Calculated properties

RTA (AsO5RbTi) was studied in r2SCAN+D3, where its cell volume per atom equals 14.8 Å^3/atom. As measured, it has a volume of 14.90 Å³/atom (295 K, diffraction). hexagonal GeO2 was studied in PBE0, where its computed minimum vertical gap between the valence and conduction bands equals 6.32 eV. Measurements on it find a band gap of 6.6 eV (hexagonal, quartz type). V5Si3 [I4/mcm] was studied in r2SCAN+rVV10, where its formation energy from the elements equals -0.64 eV per atom. In experiments on it, the formation enthalpy is -115 kcal/mol (tetragonal, 298 K). perovskite KMgF3 [Pm-3m] was studied in r2SCAN+D3, where its elastic stiffness coefficient c33 equals 156 GPa, its elastic stiffness coefficient c44 equals 51.5 GPa and its elastic stiffness coefficient c66 equals 51.5 GPa. As measured, it has a C44 of 49.83 GPa. Within r2SCANh, NaSb [P21/c] is found to have a cell volume per atom of 29.7 Å^3/atom. Experiment gives it a volume of 29.80 Å³/atom (diffraction). GdRh [Pm-3m] was studied in LDA, where its cell volume per atom equals 19.1 Å^3/atom. When GdRh (Pm-3m) is measured, the volume is 20.27 Å³/atom (diffraction). Magnéli phase O7V4 was studied in SCAN, where its cell parameter a equals 5.551 Å, its lattice parameter b equals 6.772 Å, its c equals 6.941 Å, its α equals 64.27 degrees, its β equals 70.75 degrees and its lattice angle γ equals 75.42 degrees. As measured, it has a = 5.504 Å (four-circle X-ray diffraction, on the paper's own axes). CdMoO6Te [P-421m] was studied in r2SCAN+D4, where its formation energy from the elements equals -1.68 eV per atom. olivine-type Cd2GeO4 [Pnma] was studied in PBE+D3, where its cell volume per atom equals 14.0 Å^3/atom. Experiment gives Cd2GeO4 (Pnma) a volume of 13.54 Å³/atom (diffraction). zircon-type LuO4P was studied in optB88-vdW, where its formation energy from the elements equals -3.19 eV per atom. As measured, it has a formation enthalpy of -1956 kJ/mol (powder, 298.15 K, oxide-melt solution calorimetry). Ba3MgTa2O9 [P-3m1] (on the r2SCAN structure) was studied in r2SCAN with independent particles and HSE06's gap, at long wavelengths, where its refractive index (RI) equals 2.03 and its Δn equals 0.0173. kieserite-type FeSO4·H2O was studied in MS2, where its incompressibility equals 49 GPa. Experimentally, it has a bulk modulus of 45.2 GPa (high-pressure XRD). InNaO6Te2 [Pbca] was studied in PBEsol, where its cell volume per atom equals 14.8 Å^3/atom. As measured, it has a volume of 14.96 Å³/atom (298 K, diffraction). tetragonal scheelite BiO4V was studied in PBE+D3, where its computed minimum vertical gap between the valence and conduction bands equals 2.20 eV. Within MS2, Al2FeO4 [Fd-3m] is found to have a formation energy from the elements of -2.56 eV per atom. When Al2FeO4 (Fd-3m) is measured, the formation enthalpy is -1975 kJ/mol (cubic). Within B3LYP, CaIrO3 [Cmcm] is found to have a m_spin(Ir) of 0.47 μ_B. Within revPBE, AlCNb2 MAX phase is found to have a formation energy from the elements of -0.53 eV per atom. CePt [Cmcm] was studied in PBE, where its net spin moment equals 0.29 μ_B/atom. B2 AlNi was studied in PET-OMAD, Reuss's bound at 300 K, on a structure that the potential relaxed and DFT didn't, where its incompressibility equals 147 GPa. In experiments on it, the bulk modulus is 166 GPa. InNaSe2 [R-3m] (geometry optimized with r2SCAN) was studied in r2SCANh, where its computed E_g equals 2.00 eV. Within r2SCAN+D4, half-Heusler PtSnTi [F-43m] is found to have a cell parameter a of 6.174 Å. Experimentally, it has a = 6.16 Å (diffraction). FeTe2O5Br [P21/c] was studied in r2SCAN+U+rVV10 (remark: in its own antiferromagnetic order), where its net spin moment equals 0.00 μ_B/atom. delafossite CrO2Pd was studied in r2SCAN0, where its formation energy from the elements equals -1.83 eV per atom. Within BLYP, Al3LiN4Sr [P-1] is found to have a cell volume per atom of 12.0 Å^3/atom.